How well do first-principles methods describe Cs4Ge(P2Se6)2 (Pca21)?

### Volume
| source | value | notes |
|---|---|---|
| lab | 32.01 Å³/atom | 293 K, diffraction |
| r²SCAN+D3 | 32.05 Å³/atom | calculated |
| revPBE+D3 | 31.24 Å³/atom | calculated |
| BEEF-vdW | 36.45 Å³/atom | calculated |
| rev-vdW-DF2 | 31.57 Å³/atom | calculated |
| r²SCAN0 | 34.16 Å³/atom | calculated |
| vdW-DF3-opt2 | 31.02 Å³/atom | calculated |
| r2SCAN | 33.97 Å³/atom | calculated |
| PBE+D3 | 31.52 Å³/atom | calculated |
| r²SCAN+rVV10 | 31.7 Å³/atom | calculated |
| LDA | 29.11 Å³/atom | calculated |
| vdW-DF-cx | 31.04 Å³/atom | calculated |
| r²SCAN-L | 33.52 Å³/atom | calculated |
| LAK | 34.1 Å³/atom | calculated |
| rVV10 | 31.96 Å³/atom | calculated |